Computed values

According to r2SCAN+rVV10, BaSb2B2O7 (space group R32) has a shear modulus of 38 GPa and a Young's modulus of 99 GPa.

According to r²SCAN, BeB2S4 (space group I-42m) has a shear modulus of 78 GPa and a Young's modulus of 187 GPa.

According to r2SCAN+D4, Y5N3F4 (space group R-3m) has a shear modulus of 75 GPa and a Young's modulus of 186 GPa.

At the r²SCAN level, orthorhombic-I HfO2 (space group Pbca) shows a shear modulus of 124 GPa and a Young's modulus of 317 GPa. Measurements on HfO2 (P21/c) find a shear modulus of 109.2 GPa (powder, sonic resonance at room temperature). Measurements on HfO2 (monoclinic, P21/c) find a Young's modulus of 240 GPa (298 K).

At the r²SCAN level, BePt4S5 (space group P4_2/m) shows a shear modulus of 32 GPa and a Young's modulus of 89 GPa.

According to r²SCAN, Hf3Ti2NbN6 (space group Cm) has a shear modulus of 158 GPa and a Young's modulus of 397 GPa.

According to r2SCAN+rVV10, Be3P2 (space group I-42d) has a shear modulus of 78 GPa and a Young's modulus of 184 GPa.

At the r2SCAN+rVV10 level, (PH4)Cl·3HF (space group P1) shows a shear modulus of 7 GPa and a Young's modulus of 18 GPa.

According to r2SCAN+U, Y8Cu7MgO20 (space group P1) has a shear modulus of 55 GPa and a Young's modulus of 144 GPa.

According to r²SCAN, Be2SnGeP4 (space group P222_1) has a shear modulus of 61 GPa and a Young's modulus of 148 GPa.

According to r2SCAN+rVV10, CdTe2 (space group Pbca) has a shear modulus of 14 GPa and a Young's modulus of 37 GPa.

At the r2SCAN+D4 level, Li2Ge2S5 (space group Pmm2) shows a shear modulus of 14 GPa and a Young's modulus of 36 GPa.